Computed values

KTiO3 (C2/m, #12) by rMS-RPBEl (remark: doubtful) → directionally averaged hole effective mass (harmonic mean) 3.308 m0
YInO3 (P63/mmc) by PBEsol → E_form -2.6 eV atom⁻¹
Sr2Pt6BC (P4mm, #99), 1 + 1 superlattice by PBEsol → E_form -0.4 eV atom⁻¹
InAl2NAsP (Pm), 1 + 1 superlattice by PBEsol → E_form -0.4 eV atom⁻¹
Cs2NiRhS4 (P2/m), 1 + 1 superlattice by PET-OMat-S (machine-learned potential) → bulk modulus K 56 GPa
Hf2Rh3 (I4/mmm, #139) by LDA (remark: doubtful: it includes the strain energy of another functional's geometry) → E_form -0.8 eV atom⁻¹
Ca3MgN (Pm-3m, #221) by PET-MAD-S 1.6 (machine-learned potential) → G_Hill 26.72 GPa, E_VRH 65.46 GPa, elastic stiffness constant C11 73.18 GPa, elastic stiffness constant C12 22.90 GPa, elastic stiffness constant C44 27.83 GPa, νH 0.225
Cr2HfZrTa2C6 (Pmm2, #25), 1 + 1 superlattice by r2SCAN → density of states N(E) averaged over approximately EF ± 0.4 eV 0.275 states/eV per atom, spin polarisation near the Fermi level 38.05 %, maximum local spin moment 2.474 μ_B
GaVO4 (P2/c, #13) by r2SCAN → conduction-band effective mass 1.72 m0
NbMoSe4 (R3m, #160), 1 + 1 superlattice by r²SCAN+D3(BJ) → crystallographic density Dx 6.636 g/cm3, average nearest-neighbor distance 2.561 Å, lattice parameter along the a axis 3.383 Å, cell parameter along the c axis 38.23 Å, average distance between Mo and its 6 nearest neighbours 2.542 Å, average distance between Nb and its 6 nearest neighbours 2.580 Å
Ba2Ca2SeSTe2 (Pm, #6), 1 + 1 superlattice by GLLB-SC → directionally averaged hole effective mass (harmonic mean) 0.543 m0
La2VWN4 (Pmmm, #47), 3 + 3 superlattice by HISS → density of states N(E) averaged over approximately EF ± 0.4 eV 0.222 states/eV per atom
TiTaBi (P4/nmm) by WC (remark: doubtful: the average over energy may be far from the value at the Fermi level itself, and can even change the other way) → density of states N(E) averaged over approximately EF ± 0.4 eV 0.735 states/eV per atom
SiSe2 (Ibam, #72) by rev-vdW-DF2 (remark: doubtful: it relaxed to a cell whose proportions differ from the given one's by over 8%) → atomic volume 28 A^3/atom [expt.: volume 28.28 Å³/atom (diffraction)]
Bi2Se2ICl (P3m1, #156), 1 + 1 superlattice by r²SCAN+D3(BJ) → atomic volume 32 A^3/atom
V2IrRh (Cmmm, #65), 2 + 2 superlattice by r²SCAN+SOC → atomic volume 13 A^3/atom
Cu2As2SeS (P21/c), 2 + 2 superlattice by HSE06 (remark: doubtful: it includes the strain energy of another functional's geometry) → E_form -0.2 eV atom⁻¹
ZrTiSe2S2 (Cm, #8), 1 + 1 superlattice by r²SCAN+D3(BJ) → atomic volume 22 A^3/atom
K2ZrTiO6 (Cm, #8), 1 + 1 superlattice by HSE06 → E_form -2.5 eV atom⁻¹
In2TeSe (R3m) by PET-OMat-S (machine-learned potential) → G_Hill 13.65 GPa, E_VRH 36.26 GPa, elastic stiffness constant C11 54.83 GPa, elastic stiffness constant C12 30.58 GPa, elastic stiffness constant C13 23.08 GPa, elastic stiffness constant C33 53.41 GPa
NdYGa4Sb2 (P4/mmm, #123), 1 + 1 superlattice by PBEsol (remark: doubtful: the cells may be in different spin or electronic states, so their differences needn't come from the stated change) → crystallographic density Dx 7.352 g/cm3, average nearest-neighbor distance 3.098 Å, lattice parameter along the a axis 4.442 Å, cell parameter along the c axis 8.648 Å, average distance between Nd and its 12 nearest neighbours 3.115 Å, average distance between Y and its 12 nearest neighbours 3.112 Å
AgPtB (P-3m1), 4 + 4 superlattice by PET-OMat-S (machine-learned potential) → G_Hill 28.21 GPa, E_VRH 79.58 GPa, νH 0.411, polycrystalline longitudinal elastic wave velocity vl 3.823 km/s, vt (polycrystal) 1.488 km/s, Debye temperature ΘD from the average sound velocity 210.2 K
MoRuSi (Pnma, #62) by r²SCAN+SOC → density of states N(E) averaged over approximately EF ± 0.4 eV 0.730 states/eV per atom
Ag4PtAu (P-3m1, #164), 2 + 2 superlattice by PET-MAD-S 1.6 (machine-learned potential) → E_form 0.0 eV atom⁻¹
NbS2H (R3m, #160) by SCAN+rVV10 → E_form -1.0 eV atom⁻¹
Ag2PbSe3 (Cmc2_1, #36) by r2SCAN → atomic volume 29 A^3/atom
ScN (P4_2/mnm, #136) by PET-OMat-S (machine-learned potential) → E_form -1.7 eV atom⁻¹ [expt.: ScN (Fm-3m): formation enthalpy -284.5 kJ/mol (single crystal, 298 K)]
La4Au3Ga (Pmm2) by HSE06 → atomic volume 28 A^3/atom
Mo4Co2CuNi (Pmm2), 2 + 2 superlattice by HSE06 (remark: doubtful: it includes the strain energy of another functional's geometry) → E_form 0.4 eV atom⁻¹
PdPtNi6 (P-3m1, #164), 2 + 2 superlattice by r2SCAN → crystallographic density Dx 11.41 g/cm3, average nearest-neighbor distance 2.510 Å, lattice parameter along the a axis 5.128 Å, cell parameter along the c axis 8.355 Å, average distance between Pt and its 12 nearest neighbours 2.571 Å, average distance between Pd and its 12 nearest neighbours 2.578 Å
SnPbSb2O4Cl2 (Amm2, #38) by r2SCAN → atomic volume 19 A^3/atom
zinc-blende BP (F-43m) by MGGAC → conduction-band effective mass 0.31 m0 [expt.: electron mass 0.67 m_e (zincblende, 300 K)]